DFT results

When CsCl-type CaCd is calculated with r2SCAN meta-GGA, the integrated solar absorptance A_sol of an optically flat surface is 30 %, the quasi-static Q_LSPR (−ε1/ε2) at 250 nm is 0.92, the optical reflectance for 250 nm light is 50 % and the T_vis (daylight, 10 nm thick film) is 38 %.
When LiScAl₆ (space group Fm3̄m) is calculated with r2SCAN meta-GGA, the volume is 16.7 Å3/atom.
When Cs2GeCl6 (space group Fm-3m) is calculated with the Bethe-Salpeter equation (on r2SCAN's bands), the Bethe-Salpeter binding energy Eb of the first singlet exciton is 1.380 eV, the energy separation from S1 to the first bright excitonic state is 569 meV, the total oscillator strength of the lowest bright exciton is 0.59 per nm³ and the E(S1) − E(T1) is 237.7 meV.
When Ta₂Se₃ (space group P2₁/m) is calculated with r2SCAN, for the best-conducting or the mean polarisation, the lowest plasmon energy for the most conductive or the average polarisation is 22.00 eV.
When ordered Mg₀.₅Cd₀.₅SnO₃ (space group Amm2) is calculated with HSE06 hybrid DFT, the volume is 11.4 Å3/atom.
We ran r2SCAN+rVV10 on olivine-type Ca₂GeS₄ and found that its net magnetization is 0.00 μB per atom.
When thallium antimony sulfide (space group P4₁22) is calculated with HSE06 hybrid DFT, the theoretical minimum direct band gap is 1.36 eV, the volumetric mass density is 5.23 g/cc and the energy relative to competing phases is 21 meV atom⁻¹. In experiments on TlSbS2 (P-1), the smallest direct gap is 1.69 eV (300 K, reflectivity). In experiments on TlSbS2 (weissbergite, P-1), the density is 5.79 g/cm³.
We ran r2SCAN with the coupling to phonons on Zr₅NiSb₃ (space group P6₃/mcm) and found that its linear specific heat coefficient at the r2SCAN level is 25.37 mJ/(mol K²).
We ran r2SCAN+rVV10 on SrInN (space group P4/nmm) and found that its majority-minus-minority spin polarisation of the current is 0.0 %, its root mean square Fermi velocity is 8.58 10⁵ m/s, its minimum plasma energy ħω_p over all directions is 1.57 eV, its resistivity × mean free path (ρλ) is 29.3 10⁻¹⁶ Ω m², its resistivity × electron MFP, best axis is 21.0 10⁻¹⁶ Ω m² and its ρ × λ (worst-case axis) is 140.6 10⁻¹⁶ Ω m².
When BaSc2Te4 (space group Pnma) is calculated with r2SCAN+rVV10, the volumetric mass density is 5.47 g/cc, the energy relative to competing phases is -32 meV atom⁻¹ and the cohesion energy is 4.60 eV atom⁻¹.
We ran Boltzmann transport at a constant relaxation time (r2SCAN's bands fitted to HSE06's, with spin-orbit coupling) on KYTe₂ (space group R3̄m) (temperature: 600, bands: hse06, doping: 20) and found that its CRTA Seebeck coefficient α at an n-type carrier density of 10²⁰ cm⁻³ and 600 K is -232 μV K⁻¹, its electron conductivity effective mass m*c (n = 10²⁰ cm⁻³, T = 600 K) is 0.52 m_0, its n-type Fermi surface complexity factor Nv*K* at 10²⁰ cm⁻³ and 600 K is 4.3, its maximum n-type power factor at 600 K (τ = 10 fs) is 36.2 μW/(cm K²), its n-type PF_max (best axis, 600 K, τ = 10 fs) is 46.7 μW/(cm K²) and its n-type PF_best/PF_worst at 600 K and the optimal doping for the best axis is 3.2.
When K₂Pb₂O₃ (space group R32) is calculated with HSE06 hybrid DFT, the theoretical E_gap is 2.55 eV.
We ran r2SCAN meta-GGA on MgPdAs (space group F4̄3m) and found that its lowest principal plasma energy is 5.93 eV, its integrated solar absorptance A_sol of an optically flat surface is 40 %, its quasi-static Q_LSPR (−ε1/ε2) at 633 nm is 1.47, its optical reflectance for 633 nm light is 62 % and its T_vis (daylight, 10 nm thick film) is 78 %.
When defect chalcopyrite HgAl₂Se₄ is calculated with HSE06 hybrid DFT, the theoretical E_gap is 2.43 eV.
We ran r2SCAN+rVV10 on LaThN2I (space group I4mm) and found that its volumetric mass density is 7.31 g/cc, its energy relative to competing phases is -56 meV atom⁻¹ and its cohesion energy is 6.25 eV atom⁻¹.
When ordered Cs₀.₅Na₀.₅AcO₂ (space group P3m1) is calculated with r2SCAN meta-GGA, the net magnetization is 0.00 μB per atom.
We ran HSE06 hybrid DFT on LuScN₂ (space group P4/mmm) and found that its theoretical E_gap is 0.79 eV.
When CdNbO3 (space group I4122) is calculated with r2SCAN meta-GGA, the volumetric mass density is 5.55 g/cc and the cohesion energy is 5.43 eV atom⁻¹.
We ran r2SCAN meta-GGA on Tl2(OH)Cl (space group P21/m) and found that its E_f is -0.98 eV atom⁻¹.
We ran r2SCAN meta-GGA on Y₄Ru₂Te₃ (space group C2/m) and found that its E_f is -1.13 eV atom⁻¹.
When Mg₁₁Hg₄In₃ (space group Fm3̄m) is calculated with r2SCAN meta-GGA, the volume is 23.4 Å3/atom.
We ran the Bethe-Salpeter equation (on r2SCAN's bands) on boron nitride (space group P6₃/mmc) and found that its total oscillator strength of the lowest bright exciton is 15.78 per nm³, its E(S1) − E(T1) is 97.7 meV, its first bright exciton's oscillator strength in its most strongly absorbed polarisation is 23.7 per nm³, its Bethe-Salpeter binding energy Eb of the first singlet exciton is 0.841 eV, its energy separation from S1 to the first bright excitonic state is 122 meV and its offset above S1 of the lowest singlet exciton that is not optically dark is 122 meV. In the lab, it shows an exciton binding energy of 150 meV (hexagonal, approximate).
We ran HSE06 hybrid DFT on RbIn₄Br₅ (space group P4/mmm) and found that its theoretical minimum direct band gap is 2.02 eV.
When potassium trisulfide (space group Cmc2₁) is calculated with r2SCAN+rVV10, the E_f is -0.97 eV atom⁻¹. When K2S3 (Cmc21) is measured, the formation enthalpy is -467.3 kJ/mol (powder, 298.15 K, National Bureau of Standards selected value from evaluated thermochemical measurements).